Simulation summary

We ran GGA-PBEsol on Cs5AgO2Te (space group P4/mmm) and found that its calculated E_g^dir is 1.267 eV.
When K2GeH6 (space group P-3m1) (on the lattice of K2SiH6) is calculated with GGA-PBEsol, the calculated E_g^dir is 0.777 eV.
When Ca3SiO (space group Imma) is calculated with HSE, the calculated E_g^dir is 0.582 eV. Experimentally, it has a band gap of 0.87 eV (powder, diffuse reflectance).
When Rb3Al2GaBi3H3 (space group R3) (+3% uniaxial strain along [1-100], other dimensions held) is calculated with HSE, the calculated E_g^dir is 0.645 eV, the strain energy is 4.724 meV per atom and the uniaxial stress σ (positive in tension) is 1.730 GPa.
We ran HSE on Cd5S4Te (space group I-4) and found that its calculated E_g^dir is 1.868 eV. Experimentally, CdS0.8Te0.2 (alloy, wurtzite, P63mc) has an optical gap of 2.0 eV (film, direct allowed transition, optical transmission).
We ran HSE on Mg2CdZnO4 (space group Cm) (+1% biaxial strain in the (001) plane, other dimensions held) and found that its calculated E_g^dir is 2.915 eV.
We ran r²SCAN0 on Ca3Zn5S5Se3 (space group P3m1) and found that its calculated E_g^dir is 3.288 eV.
When CaS2 (space group Immm) (on the lattice of BaS2) is calculated with HSE, the calculated E_g^dir is 3.022 eV.